When sodium magnesium hydride (Pnma) is calculated with HSE06, the net moment is 0.00 μB/atom.
When Au4InGa3O8 (P63/mmc) is calculated with r²SCAN, the energy of formation is -1.27 eV/atom.
We ran r²SCAN+U on GdCuO2 (R-3m) and found that its volume is 16.1 Å³/atom.
When PmAl2Ge2 (P-3m1) is calculated with PBEsol, the bulk modulus is 77 GPa.
When ordered Mg0.5Cd0.5Te2 (R-3) (temperature: 900, bands: hse06, carriers: electrons, doping: 19) is calculated with strained cells' levels (r²SCAN, without spin-orbit coupling), the electrons' deformation potential is 1.3 eV.
When NaSbS2 (R-3m) is calculated with r²SCAN, the volume is 22.8 Å³/atom. As measured, NaSbS2 (P-1) has a volume of 23.95 Å³/atom (diffraction).
When Hf2O3Se (P21) is calculated with r²SCAN+rVV10, the bulk modulus is 138 GPa.
We ran r²SCAN on TiNb4MoGa2 (P-4m2) and found that its energy of formation is -0.25 eV/atom.
We ran r²SCAN+U on Mn3Au4O8 (P41212) and found that its volume is 12.7 Å³/atom.
We ran HSE06 on ScTa3O6 (P6322) and found that its volume is 11.8 Å³/atom.
We ran Boltzmann equation in r²SCAN+U on CuBe2CoO4 (I-4) (remark: without scattering by spins) and found that its ratio of the best direction's lattice thermal conductivity to the worst's at 300 K by the Boltzmann equation in r2SCAN+U is 1.09, its lattice thermal conductivity in its worst direction at 300 K by the Boltzmann equation in r2SCAN+U is 11.60 W/(m K) and its mean lattice thermal conductivity in r2SCAN+U at 300 K is 12.3 W/(m K).
We ran r²SCAN+U+rVV10, with HSE06's ε∞ on SrCu2O3 (Cmmm) and found that its highest vibration at Γ, with the longitudinal shift is 701 cm⁻¹ and its total width of the hyperbolic ranges is 337 cm⁻¹.
We ran r²SCAN on NbBO4 (I41/amd) (temperature: 300) and found that its lattice thermal conductivity in its best direction at 300 K by the Boltzmann equation in r2SCAN is 46.24 W/(m K), its mean lattice thermal conductivity with one isotope of each element at 300 K by the Boltzmann equation in r2SCAN is 38.62 W/(m K), its share of the heat-carrying phonons' scattering that is by four-phonon collisions at 300 K by the Boltzmann equation in r2SCAN is 2.3 %, its free path beyond which half of the heat is carried at 300 K by the Boltzmann equation in r2SCAN is 108.6 nm, its lattice thermal conductivity along a at 300 K by the Boltzmann equation in r2SCAN is 34.55 W/(m K) and its lattice thermal conductivity along b at 300 K by the Boltzmann equation in r2SCAN is 34.55 W/(m K).
When CdAlBiTe (R3m) (temperature: 600, bands: hse06, carriers: holes, doping: 19) is calculated with AMSET without the carriers' screening of phonons (r²SCAN's bands fitted to HSE06's, with spin-orbit coupling), the mobility of holes at 600 K by AMSET is 319 cm²/(V s), the mobility of holes at 600 K by AMSET along the second-best axis is 452 cm²/(V s), the share of polar phonons in the pure crystal's scattering of holes at 600 K is 92 %, the rate at which polar phonons scatter holes in the pure crystal at 600 K is 32.4 per ps, the mobility with 10¹⁹ holes per cm³ at 600 K by AMSET is 164 cm²/(V s) and the conductivity with 10¹⁹ holes per cm³ at 600 K by AMSET is 269 S/cm.
We ran r²SCAN on YNbN2 (R3m) and found that its density is 7.05 g/cm³, its energy above competing phases is 136 meV/atom and its cohesive energy is 6.55 eV/atom.
When Li3Pd4Be16Al (P-43m) is calculated with r²SCAN, the density is 4.46 g/cm³, the energy above competing phases is -12 meV/atom, the cohesive energy is 3.90 eV/atom and the states at Fermi level is 0.17 per eV per atom.
We ran r²SCAN+rVV10 on Ca6As2Se3 (C2/m) and found that its energy of formation is -1.80 eV/atom.
When Ca3Pd3Al (Cmcm) (spin-orbit: if heavy) is calculated with phonons alone in r²SCAN, at 300 K, the phonon-limited resistivity at 300 K in r2SCAN, with any correction for spin-orbit coupling is 22.52 μΩ cm and the mean free path of electrons at 300 K in r2SCAN, with any correction for spin-orbit coupling is 9.3 nm.
When TbScSe2(100) surface (Fd-3m) is calculated with r²SCAN, the surface energy is 0.57 J/m2.
We ran isotropic Eliashberg theory in r²SCAN on MoTc2Ga (P42/mmc) (spin-orbit: if heavy) and found that its superconducting temperature by isotropic Eliashberg theory is 2.0 K.
When Cd2TaNbO6 (P3) is calculated with HSE06, the energy of formation is -2.22 eV/atom.
We ran r²SCAN on GaAl4N5 (I-4m2) (temperature: 300, grain: 20) and found that its lattice thermal conductivity along c at 300 K by the Boltzmann equation in r2SCAN is 63.61 W/(m K).
We ran r²SCAN on ordered Zr0.5Ti0.5 (Amm2) and found that its volume is 20.4 Å³/atom.
We ran r²SCAN on Ti5Si4(021) surface (Pnma) and found that its work function is 4.10 eV.